GW (G₀W₀@PBE) run on rocksalt lead monosulfide, +0.75% uniaxial deformation along [001] finished: computed band gap = 0.6 eV; vs expt.: unstrained PbS (Fm-3m): band gap 0.4 eV (bulk)
r2SCAN run on RuCo2Ni2Si10 [R3m], (0001) plane strained biaxially by +3.6% finished: computed band gap = 0.0 eV
r²SCANh run on Sc2InGaO6 [P-3m1], under uniaxial strain of +1.5% in the [0001] direction, other dimensions fixed finished: computed band gap = 3.3 eV
mBJ run on ScBi2FeO6 [R3], ε_biax = +3% in the (0001) plane, all other strains zero finished: computed band gap = 2.4 eV
HSE06@PBE run on SrCa2F6 [I4/mmm], under uniaxial strain of +3% in the [100] direction, other dimensions fixed finished: computed band gap = 9.1 eV
PBE run on Ti4Ni3P8 [P-4m2] finished: computed band gap = 0.0 eV
PBEsol run on SbBP2 [R3m], under 4.5 GPa finished: computed band gap = 0.0 eV
HSE03 run on In3GaTe2Se2 [P3m1], +1% uniaxial deformation along [1-100] finished: computed band gap = 0.6 eV
GFN1-xTB (tight binding) run on Si5GeN8 [Pm], +1.5% biaxial strain in the (001) plane finished: computed band gap = 3.8 eV
r2SCAN run on CdSn5S6 [Pm], -0.75% biaxial strain in the (010) plane finished: computed band gap = 0.8 eV
vdW-DF2 run on Ni3Sn3Bi [Cm] finished: computed band gap = 0.0 eV
PBEsol run on hexagonal GdCu5, (0001) plane strained biaxially by +1% finished: computed band gap = 0.0 eV
HSE06@PBE run on Ga2AlPAs2 [C2], +2.25% biaxial strain in the (001) plane, other dimensions held finished: computed band gap = 1.7 eV
GW (G₀W₀@PBEsol) run on Cd2MgF6 [P-3m1] finished: computed band gap = 6.3 eV
PBEsol run on PbCdTe2 [C2/m], ε_biax = -1.5% in the (001) plane, all other strains zero finished: computed band gap = 0.0 eV
HSE06@PBE run on W3MoS3Se5 [P3m1], -3% uniaxial strain along [11-20] finished: computed band gap = 0.8 eV
rev-vdW-DF2 run on WMo3Se3Te5 [P3m1] finished: computed band gap = 0.4 eV
PBE0 run on Ba2ZrSnO6 [Fm-3m] finished: computed band gap = 6.1 eV; vs expt.: BaZr0.5Sn0.5O3 (alloy, Pm-3m): band gap 4.2 eV (UV-vis diffuse reflectance at room temperature)
HSE06@PBE run on CaZn2P2 [P-3m1], (11-20) plane strained biaxially by -1.5% finished: computed band gap = 1.3 eV
r2SCAN run on WMo3N4 [P63mc], +2% biaxial strain in the (0001) plane finished: computed band gap = 0.0 eV
PBE run on colquiriite lithium calcium aluminium fluoride finished: computed band gap = 7.6 eV; vs expt.: band gap 12.65 eV (Li2ZrF6 type)
vdW-DF run on dinickel germanide (Ni2Ge) [P63/mmc], under 6 GPa finished: computed band gap = 0.0 eV
r2SCAN run on Rb2PtC2 [P-3m1], same cell size and shape as K2PtC2 finished: computed band gap = 1.4 eV
HSE06@PBE run on cadmium metastannate (CdSnO3) [C2/m], ε_biax = +2% in the (010) plane, all other strains zero finished: computed band gap = 1.8 eV; vs expt.: unstrained CdSnO3 (perovskite): band gap 3.0 eV
PBE run on Ti2CS2 [I4/mmm], under 6 GPa finished: computed band gap = 0.0 eV
PBE run on HfCrN2 [P-6m2] finished: computed band gap = 0.0 eV
PBE+D3 run on ZnSn3 [P63/mmc] finished: computed band gap = 0.0 eV
PBE run on VMnB [Fmmm], on the lattice of NbMnB finished: computed band gap = 0.0 eV
PBE run on Sc8InGaAl2N12 [P-1] finished: computed band gap = 0.8 eV
PBE run on TbRhSi3 [I4mm] finished: computed band gap = 0.0 eV
LAK run on AsTaO4 [Cmmm] finished: computed band gap = 1.1 eV
PBE run on Sn2SeTe, free-standing 2D crystal, under an in-plane biaxial strain of +2% finished: computed band gap = 0.8 eV